DFT results

Experiment gives unstrained CdS (hexagonal, P63mc) a band gap of 2.42 eV. We ran mBJ on NaCl-type cadmium sulphide (-1% biaxial strain in the (001) plane) and found that its theoretical band gap is 1.62 eV.
When Ti4Zn [I4/mmm] is calculated with optPBE-vdW, the theoretical band gap is 0.00 eV.
When CaCdZn2S4 (calcium cadmium zinc sulfide) [Amm2, orthorhombic] (+1.5% uniaxial strain along [100], other dimensions held) is calculated with r2SCANh, the theoretical band gap is 2.74 eV.
We ran HSE06 hybrid DFT on MnSnO3 (manganese metastannate) [R-3, rhombohedral] (on the lattice of MgSnO3) and found that its theoretical band gap is 2.29 eV.
We ran LDA+SOC on intermetallic ScZnIn [F-43m, cubic] and found that its theoretical band gap is 0.00 eV.
We ran M05 on LiAcSbH [P3m1, trigonal] and found that its theoretical band gap is 2.05 eV.
We ran r2SCAN meta-GGA on InGaPSb [Pmm2, orthorhombic] and found that its theoretical band gap is 0.24 eV.
When ZnPt2In [Cmcm] is calculated with HISS, the theoretical band gap is 0.00 eV.
When intermetallic AgCuIn [I4mm, tetragonal] (-4.5% biaxial strain in the (100) plane) is calculated with HSE06 hybrid DFT, the theoretical band gap is 0.00 eV.
Measurements on InAs0.50Sb0.50 (alloy, zinc blende, F-43m) find a band gap of 0.11 eV (film, 5 K, magneto-infrared transmission). We ran HSE06 hybrid DFT on In2AsSb [Cm, monoclinic] and found that its theoretical band gap is 0.17 eV.
We ran MS-PBEl on Zr3CuAu2Ga3Sn3 [P-1, triclinic] and found that its theoretical band gap is 0.00 eV.
We ran rVV10 on Fr4ZnSb2 [R-3m] and found that its theoretical band gap is 0.20 eV.